{"compound": "orthorhombic Mg₂H₂SnO₅", "space_group": "Imm2", "method": "PBEsol", "crystal density [g/cm^3]": 2.986, "mean nearest-neighbour distance [Å]": 1.613, "lattice parameter along the a axis [Å]": 9.256, "cell length b [Å]": 10.97, "unit cell dimension c [Å]": 5.460, "Sn-site bond length averaged over the 4 nearest neighbours [Å]": 1.956}
{"compound": "In6GaSb2As5", "space_group": "R3m", "method": "PBEsol", "crystal density [g/cm^3]": 5.587, "mean nearest-neighbour distance [Å]": 2.627, "lattice parameter along the a axis [Å]": 4.354, "unit cell dimension c [Å]": 74.79, "Sb-site bond length averaged over the 4 nearest neighbours [Å]": 2.768}
{"compound": "CuGaTe2", "space_group": "R-3m", "method": "PBEsol", "crystal density [g/cm^3]": 7.377, "mean nearest-neighbour distance [Å]": 2.763, "lattice parameter along the a axis [Å]": 3.963, "unit cell dimension c [Å]": 19.28, "Ga-site bond length averaged over the 6 nearest neighbours [Å]": 2.867, "experiment": "CuGaTe2 (chalcopyrite, I-42d): density = 5.99 g/cm³"}
{"compound": "Ga2PSb", "space_group": "P-4m2", "method": "PBEsol", "crystal density [g/cm^3]": 5.055, "mean nearest-neighbour distance [Å]": 2.457, "lattice parameter along the a axis [Å]": 4.077, "unit cell dimension c [Å]": 5.775, "Ga-site bond length averaged over the 4 nearest neighbours [Å]": 2.501}
{"compound": "TaPtTe4", "space_group": "P2/m", "method": "PBE+D3(BJ)", "crystal density [g/cm^3]": 9.436, "mean nearest-neighbour distance [Å]": 2.736, "lattice parameter along the a axis [Å]": 5.821, "cell length b [Å]": 3.844, "unit cell dimension c [Å]": 6.974, "cell angle beta (conventional cell) [degrees]": 91.13}
{"compound": "hexagonal PtNi₃", "space_group": "P6̄m2", "method": "PBE", "crystal density [g/cm^3]": 12.37, "mean nearest-neighbour distance [Å]": 2.509, "lattice parameter along the a axis [Å]": 2.642, "unit cell dimension c [Å]": 8.248, "Pt-site bond length averaged over the 12 nearest neighbours [Å]": 2.654}
{"compound": "tetragonal ordered Zr₀.₅Hf₀.₅Se₂", "space_group": "P4̄m2", "method": "PBEsol", "crystal density [g/cm^3]": 7.016, "mean nearest-neighbour distance [Å]": 2.661, "lattice parameter along the a axis [Å]": 4.573, "unit cell dimension c [Å]": 6.627, "Se-site bond length averaged over the 2 nearest neighbours [Å]": 2.661}
{"compound": "trigonal TaTiLaO₆", "space_group": "P312", "method": "PBE", "crystal density [g/cm^3]": 6.207, "mean nearest-neighbour distance [Å]": 2.035, "lattice parameter along the a axis [Å]": 5.251, "unit cell dimension c [Å]": 5.195, "Ta-site bond length averaged over the 6 nearest neighbours [Å]": 2.000}
{"compound": "monoclinic Ni₂Pd₂GeSi₃", "space_group": "Pm", "method": "PBEsol", "crystal density [g/cm^3]": 7.463, "mean nearest-neighbour distance [Å]": 2.332, "lattice parameter along the a axis [Å]": 5.408, "cell length b [Å]": 3.414, "unit cell dimension c [Å]": 5.870, "cell angle beta (conventional cell) [degrees]": 90.38}
{"compound": "tetragonal ZrHfPb₃O₇", "space_group": "I4mm", "method": "PBEsol", "crystal density [g/cm^3]": 9.273, "mean nearest-neighbour distance [Å]": 2.154, "lattice parameter along the a axis [Å]": 4.091, "unit cell dimension c [Å]": 21.47, "mean distance between the Pb site and its first-shell neighbors [Å]": 2.843}
{"compound": "rhombohedral Bi₂LiNaO₆", "space_group": "R3", "method": "PBEsol", "crystal density [g/cm^3]": 7.151, "mean nearest-neighbour distance [Å]": 2.116, "lattice parameter along the a axis [Å]": 5.530, "unit cell dimension c [Å]": 14.31, "Na-site bond length averaged over the 3 nearest neighbours [Å]": 2.226}
{"compound": "tetragonal VSr₂AlO₆", "space_group": "P4/mmm", "method": "PBE", "crystal density [g/cm^3]": 5.104, "mean nearest-neighbour distance [Å]": 2.043, "lattice parameter along the a axis [Å]": 3.838, "unit cell dimension c [Å]": 7.711, "Al-site bond length averaged over the 6 nearest neighbours [Å]": 1.948}
{"compound": "Hg4SSeTe2", "space_group": "P2/m", "method": "PBE", "crystal density [g/cm^3]": 9.319, "mean nearest-neighbour distance [Å]": 2.914, "lattice parameter along the a axis [Å]": 7.236, "cell length b [Å]": 4.136, "unit cell dimension c [Å]": 7.363, "cell angle beta (conventional cell) [degrees]": 109.1}
{"compound": "orthorhombic tantalum pentoxide", "space_group": "Pmmn", "method": "r²SCAN", "crystal density [g/cm^3]": 7.558, "mean nearest-neighbour distance [Å]": 1.917, "lattice parameter along the a axis [Å]": 3.844, "cell length b [Å]": 13.04, "unit cell dimension c [Å]": 3.874, "Ta-site bond length averaged over the 5 nearest neighbours [Å]": 1.952, "experiment": "Ta2O5 (phase not stated): density = 8.2 g/cm³ (given as specific gravity)"}
{"compound": "monoclinic GaIn₂P₃", "space_group": "Cm", "system": "P1 order", "method": "LDA", "crystal density [g/cm^3]": 4.721, "mean nearest-neighbour distance [Å]": 2.412, "lattice parameter along the a axis [Å]": 6.960, "cell length b [Å]": 12.06, "unit cell dimension c [Å]": 6.971, "cell angle beta (conventional cell) [degrees]": 109.4}
{"compound": "NaCl-type gallium antimonide", "method": "rev-vdW-DF2", "crystal density [g/cm^3]": 6.624, "mean nearest-neighbour distance [Å]": 2.884, "lattice parameter along the a axis [Å]": 5.769, "minimum pair distance r_min around Ga sites [Å]": 2.884, "experiment": "GaSb (F-43m): density = 5.619 g/cm³ (single crystal, 293 K)"}
{"compound": "Cu2HgSiO4", "space_group": "P-3m1", "method": "PBE", "crystal density [g/cm^3]": 6.894, "mean nearest-neighbour distance [Å]": 1.922, "lattice parameter along the a axis [Å]": 3.081, "unit cell dimension c [Å]": 12.30, "Hg-site bond length averaged over the 6 nearest neighbours [Å]": 2.337}
{"compound": "Rh2O3(II)-type indium oxide", "method": "r²SCAN", "crystal density [g/cm^3]": 7.471, "mean nearest-neighbour distance [Å]": 2.142, "lattice parameter along the a axis [Å]": 7.975, "cell length b [Å]": 5.516, "unit cell dimension c [Å]": 5.611, "minimum pair distance r_min around In sites [Å]": 2.135, "experiment": "a = 7.929, b = 5.482, c = 5.59 Å (powder, on the paper's own axes); In2O3 (phase not stated): density = 7.179 g/cm³ (cubic)"}
{"compound": "bcc niobium", "method": "PBE", "crystal density [g/cm^3]": 8.535, "mean nearest-neighbour distance [Å]": 2.864, "lattice parameter along the a axis [Å]": 3.307, "Nb-site bond length averaged over the 8 nearest neighbours [Å]": 2.864, "experiment": "density = 8.57 g/cm³ (at STP), a = 3.302 Å"}
{"compound": "B3 aluminum arsenide", "system": "-1.5% biaxial strain in the (001) plane", "method": "PBE", "crystal density [g/cm^3]": 3.653, "mean nearest-neighbour distance [Å]": 2.469, "shortest As–X distance (X in the first shell) [Å]": 2.469, "maximum first-shell bond length around arsenic [Å]": 2.469, "strain along the (001) plane normal [%]": 1.398, "experiment": "unstrained AlAs (cubic, F-43m): density = 3.76 g/cm³ (300 K)"}
{"compound": "orthorhombic V₂TiRuO₈", "space_group": "Imm2", "method": "LDA", "crystal density [g/cm^3]": 5.392, "mean nearest-neighbour distance [Å]": 1.837, "lattice parameter along the a axis [Å]": 6.425, "cell length b [Å]": 6.484, "unit cell dimension c [Å]": 5.601, "Ru-site bond length averaged over the 6 nearest neighbours [Å]": 1.958}
{"compound": "triclinic Zr₇As₄O₈", "space_group": "P1̄", "method": "r²SCAN", "crystal density [g/cm^3]": 5.553, "mean nearest-neighbour distance [Å]": 2.213, "lattice parameter along the a axis [Å]": 6.544, "cell length b [Å]": 6.863, "unit cell dimension c [Å]": 7.968, "As-site bond length averaged over the 4 nearest neighbours [Å]": 2.705}
{"compound": "cubic NbTiBaKO₆", "space_group": "F4̄3m", "method": "r²SCAN", "crystal density [g/cm^3]": 5.371, "mean nearest-neighbour distance [Å]": 2.161, "lattice parameter along the a axis [Å]": 7.995, "K-site bond length averaged over the 12 nearest neighbours [Å]": 2.827}
{"compound": "tetragonal PbSiC₂", "space_group": "I4̄2d", "method": "PBE", "crystal density [g/cm^3]": 7.683, "mean nearest-neighbour distance [Å]": 2.007, "lattice parameter along the a axis [Å]": 4.873, "unit cell dimension c [Å]": 9.442, "Pb-site bond length averaged over the 4 nearest neighbours [Å]": 2.307}
{"compound": "monoclinic WGeSiO₆", "space_group": "P2", "method": "PBE", "crystal density [g/cm^3]": 3.708, "mean nearest-neighbour distance [Å]": 1.697, "lattice parameter along the a axis [Å]": 5.468, "cell length b [Å]": 5.531, "unit cell dimension c [Å]": 5.788, "cell angle beta (conventional cell) [degrees]": 103.2}
{"compound": "FeIrNi2", "space_group": "P-3m1", "method": "PBE", "crystal density [g/cm^3]": 12.27, "mean nearest-neighbour distance [Å]": 2.538, "lattice parameter along the a axis [Å]": 2.624, "unit cell dimension c [Å]": 8.293, "Ir-site bond length averaged over the 12 nearest neighbours [Å]": 2.626}
{"compound": "orthorhombic MgSr₃HF₇", "space_group": "Amm2", "method": "PBEsol", "crystal density [g/cm^3]": 4.021, "mean nearest-neighbour distance [Å]": 2.308, "lattice parameter along the a axis [Å]": 4.004, "cell length b [Å]": 7.777, "unit cell dimension c [Å]": 11.17, "Mg-site bond length averaged over the 8 nearest neighbours [Å]": 2.275}
{"compound": "trigonal Fe₈TaW₃", "space_group": "P3m1", "method": "PBE", "remark": "doubtful", "crystal density [g/cm^3]": 13.15, "mean nearest-neighbour distance [Å]": 2.457, "lattice parameter along the a axis [Å]": 4.691, "unit cell dimension c [Å]": 7.811, "Ta-site bond length averaged over the 16 nearest neighbours [Å]": 2.805}
{"compound": "tetragonal NdLaB₄C₄", "space_group": "P4/m", "method": "PBEsol", "crystal density [g/cm^3]": 5.637, "mean nearest-neighbour distance [Å]": 1.778, "lattice parameter along the a axis [Å]": 5.371, "unit cell dimension c [Å]": 3.824, "Nd-site bond length averaged over the 16 nearest neighbours [Å]": 2.796}
{"compound": "La4Pd3O10", "space_group": "I4/mmm", "method": "PBEsol", "crystal density [g/cm^3]": 7.665, "mean nearest-neighbour distance [Å]": 2.139, "lattice parameter along the a axis [Å]": 3.996, "unit cell dimension c [Å]": 28.08, "Pd-site bond length averaged over the 6 nearest neighbours [Å]": 2.027}
{"compound": "rock salt sodium bromide", "method": "r²SCAN", "crystal density [g/cm^3]": 3.248, "mean nearest-neighbour distance [Å]": 2.974, "lattice parameter along the a axis [Å]": 5.948, "Na-site bond length averaged over the 6 nearest neighbours [Å]": 2.974, "experiment": "density = 3.213 g/cm³ (273 K), a = 5.96 Å (cubic, single crystal)"}
{"compound": "CsCl-type iron monoaluminide", "system": "-2% biaxial strain in the (001) plane", "method": "PBE", "crystal density [g/cm^3]": 5.837, "mean nearest-neighbour distance [Å]": 2.484, "shortest Fe–X distance (X in the first shell) [Å]": 2.484, "maximum first-shell bond length around iron [Å]": 2.484, "strain along the (001) plane normal [%]": 2.422, "experiment": "unstrained FeAl (Pm-3m): density = 5.6 g/cm³"}